Simulation summary

With PBE, we obtain for MgKF3 fluoroperovskite (under biaxial strain of -1% in the (110) plane) an ε(0) of 6.7. When unstrained MgKF3 (Pm-3m) is measured, the static permittivity is 5.39 (single crystal, infrared reflectivity at room temperature). Calculations on rutile GeO2 (P42/mnm) (at p = 6 GPa) with PBEsol yield an ε(0) of 13.1. As measured, GeO2 (P42/mnm) at ambient pressure has a static permittivity of 14.5 (single crystal, in the basal plane, infrared reflectance). Calculations on LaLuO3 (P3m1) with PBEsol yield an ε(0) of 21.2. When LaLuO3 (perovskite, Pnma) is measured, the static permittivity is 22 (single crystal). With PBEsol, we obtain for ordered AlP0.4As0.6 (I-4m2) (under uniaxial strain of -1% in the [100] direction) an ε(0) of 11.1. With PBE, we obtain for ordered Sn0.25Si0.75C (P3m1) (under biaxial strain of +2.25% in the (0001) plane) an ε(0) of 11.7. Calculations on ZrSiC2 (R3m) (under uniaxial strain of +1.6% in the [0001] direction) with PBEsol (remark: doubtful) yield an ε(0) of 21.3. With PBEsol, we obtain for ordered Ga0.5Al0.5P (P-4m2) (under biaxial strain of -1.6% in the (100) plane) (remark: doubtful) an ε(0) of 11.5. With PBEsol, we obtain for BiLiO3 (C2/m) (remark: doubtful) an ε(0) of 11.7. Calculations on wurtzite ZnS (P63mc) (+0.75% biaxial strain in the (10-10) plane) with PBEsol yield an ε(0) of 9.0. In experiments on unstrained ZnS (cubic, F-43m), the static permittivity is 8.2 (single crystal, free (constant stress)). Calculations on eitelite MgNa2C2O6 (at p = 5 GPa) with r2SCAN yield an ε(0) of 5.8. With PBEsol, we obtain for Ag2SiF6 (Fm-3m) an ε(0) of 10.1. Calculations on PtNa2H6 (Fm-3m) (under biaxial strain of +3% in the (001) plane) with PBEsol yield an ε(0) of 7.6. With PBE, we obtain for ordered Ge0.5Si0.5O2 (Cmmm) (+1.5% [100] uniaxial strain, lateral dimensions fixed) an ε(0) of 14.1. Calculations on PbIBr (P4/nmm) with LDA yield an ε(0) of 31.9. Calculations on O3-RhNaO2 (under biaxial strain of +1.5% in the (0001) plane) with PBEsol yield an ε(0) of 10.6. Calculations on K3BrI2 (P4/mmm) with PBEsol yield an ε(0) of 9.7. With PBE, we obtain for LuCsS2 (R-3m) an ε(0) of 13.3. With PBEsol, we obtain for ordered Ga0.75Al0.25N (P-43m) (+2% biaxial strain in (001), no Poisson relaxation) an ε(0) of 10.5. With PBEsol, we obtain for AlIn2P2As (Imm2) (-3% [010] uniaxial strain, lateral dimensions fixed) (remark: doubtful) an ε(0) of 13.1. With PBEsol, we obtain for Zn2MgO3 (Imm2) (under uniaxial strain of -1.2% in the [001] direction) an ε(0) of 8.1. With PBE, we obtain for Ta2LiNaS6 (R3) (remark: doubtful) an ε(0) of 63.8. Calculations on half-Heusler CoTiSb (F-43m) (-3% biaxial strain in (111), no Poisson relaxation) with PBEsol yield an ε(0) of 28.2. Calculations on ZnTe (P63mc) with PBE (remark: doubtful) yield an ε(0) of 11.8. When ZnTe (cubic, F-43m) is measured, the static permittivity is 10.4 (300 K). With PBEsol, we obtain for wurtzite GaN (P63mc) (under biaxial strain of +2% in the (0001) plane) an ε(0) of 11.0. In the lab, unstrained GaN (P63mc) shows a static permittivity of 9 (300 K). With PBEsol, we obtain for GaScYN3 (P3m1) an ε(0) of 50.6. With LDA, we obtain for Be2MgP2 (P-3m1) an ε(0) of 16.6. With PBEsol, we obtain for defect chalcopyrite HgGa2S4 (I-4) (+0.5% biaxial strain in the (001) plane) an ε(0) of 11.6. With PBE, we obtain for GaY2Sc3N6 (R3) (cell parameters taken from Sc3In2GaN6) an ε(0) of 13.1. Calculations on HfSnO4 (Cmmm) (+3% uniaxial strain along [100], other dimensions held) with PBE yield an ε(0) of 20.4. With PBEsol, we obtain for MgSiO3 (Imm2) (space group Cm before optimization) an ε(0) of 12.4. Experimentally, MgSiO3 (enstatite, Pbca) has a static permittivity of 8.23 (natural mineral). Calculations on ZrSiO4 (I41/a) (cell parameters taken from ZrGeO4) with PBEsol yield an ε(0) of 18.3. As measured, unstrained ZrSiO4 (zircon, I41/amd) has a static permittivity of 12 (293 K). With PBEsol, we obtain for anatase-type ZrO2 (I41/amd) (under biaxial strain of +3% in the (001) plane) an ε(0) of 19.8. Measurements on ZrO2 (phase not stated) find a static permittivity of 24 (approximate, gate dielectric).